Calculations on Mo$_5$S$_2$Se$_6$Te$_2$ (#156) (at the lattice parameters of Hf$_5$S$_2$Se$_6$Te$_2$) with HSE06 yield a calculated band gap E$_g$ of 0.00 eV.
With PBEsol, we obtain for CuNiSr$_2$Sb$_2$ (#187) ((0001) biaxial strain, ε = -2.4%) an atomic volume of 24.2 Å3/atom.
Calculations on Cd$_3$MgTe$_4$ (#156) (+2% strain along [1$\bar{1}$00], no Poisson relaxation) with HSE06 yield a calculated band gap E$_g$ of 1.73 eV.
Calculations on GaRuSr$_2$ (#160) (at a pressure of 1.5 GPa) with HSE06 (remark: without LO-TO splitting) yield a maximum zone-center phonon frequency (no LO-TO splitting) of 255 cm^-1.
With HSEsol+SOC, we obtain for AlAuSe$_2$ (#115) a calculated band gap E$_g$ of 0.57 eV.
With PBEsol, we obtain for CdHf (#129) an electronic density of states near the Fermi level (within about 0.2 eV) of 0.584 states/eV per atom, a direction-averaged Drude plasma frequency of 4.716 eV, a ħω_p,ab of 4.951 eV, a Drude ħω_p (c-axis component) of 4.206 eV, a direction-averaged ρλ of 13.85 10⁻¹⁶ Ω m² and a basal-plane resistivity scaling figure of merit (ρ$_{0λ}$) of 12.47 10⁻¹⁶ Ω m².
With evGW@r2SCAN, we obtain for RbC2N2Br (C2/m) (-0.75% biaxial strain in the (001) plane) a calculated band gap E$_g$ of 9.30 eV.
With HISS, we obtain for BaMn2Bi2 (I4/mmm) (at 0.5 GPa) a net magnetic moment μ of 0.00 μB/atom.
Calculations on SnAgSb (#216) (ε_[001] = +1.5%, uniaxial) with PBEsol (remark: without LO-TO splitting) yield a maximum zone-center phonon frequency (no LO-TO splitting) of 113 cm^-1.
With r²SCAN, we obtain for IrRu$_2$V$_3$ (#12) a ΔH$_f$ of -0.32 eV atom⁻¹.
With r²SCAN, we obtain for ZrTa$_2$Ge$_6$ (#21) an atomic volume of 16.6 Å3/atom.
Calculations on TaNbS$_3$Te (#156) with r2SCAN+D3(BJ) yield an elastic stiffness c33 of 56.58 GPa, an elastic stiffness c44 of 5.76 GPa and a ν$_H$ of 0.301.
With DSH+SOC, we obtain for CuC$_2$NH$_2$Br (#2) ((010) biaxial strain, ε = -1.2%) a calculated minimum direct band gap of 3.843 eV.
As measured, RuScSr2O6 (P21/c) has an ordered moment of 1.97 μB (for Ru, 3 K, neutron powder diffraction). With LDA, we obtain for RuScSr$_2$O$_6$ (#225) (remark: not the ground state) an electronic density of states near the Fermi level (within about 0.2 eV) of 0.506 states/eV per atom, a spin polarization ratio near the Fermi energy of 10.74 % and a max. atomic spin moment m$_s$ of 0.874 μ_B.
With PBEsol, we obtain for CoZr$_3$ (#63) ([010]–[001] shear strain: +1.5%) a calculated band gap E$_g$ of 0.00 eV.
With r²SCAN, we obtain for Cu$_4$As (#87) (+2.4% strain along [110], no Poisson relaxation) an electronic density of states near the Fermi level (within about 0.2 eV) of 0.294 states/eV per atom, a strain energy of 3.865 meV/atom and a uniaxial stress (tension positive) of 3.864 GPa.
With PBEsol+DMFT, we obtain for NiPt$_2$Ba (#166) a largest paramagnetic-state d-shell local moment at long times of 0.281 μ_B, a largest unscreened (instantaneous) d-shell local moment of 1.022 μ_B and a quasiparticle mass renormalisation of 1.442.
Calculations on TiBaN2 (#122) (at 5 GPa) with HSE06 yield a calculated band gap E$_g$ of 2.76 eV.
Experimentally, unstrained MgSiP2 (chalcopyrite, I-42d) has a band gap of 2.34 eV (UV-vis-NIR transmittance). With HSE06, we obtain for chalcopyrite magnesium silicon diphosphide (#122) (ε_[001] = -0.75%, uniaxial) a calculated minimum direct band gap of 1.964 eV.
With optB86b-vdW, we obtain for WVNb (#107) an atomic volume of 15.6 Å3/atom.
With r2SCAN+rVV10+SOC, we obtain for Cs2HgGeSe4 (I-42m) (-2.4% uniaxial strain along [110]) a strain energy of 1.068 meV/atom and a uniaxial stress (tension positive) of -0.449 GPa.
Calculations on MoNaCsCl$_6$ (#149) (ε$_{biax}$ = +2.4% in the (0001) plane, all other strains zero) with r²SCAN yield a net magnetic moment μ of 0.22 μB/atom.
With HSE06, we obtain for Al$_3$In$_2$P$_4$Sb (#160) ((11$\bar{2}$0) biaxial strain, ε = -1%) a perpendicular strain ε$_⊥$ along the (11$\bar{2}$0) normal of 0.663 %.
With PBEsol+D3(BJ), we obtain for MgCd2HgS4 (I-42m) (+0.5% biaxial strain in the (001) plane) a calculated band gap E$_g$ of 1.02 eV.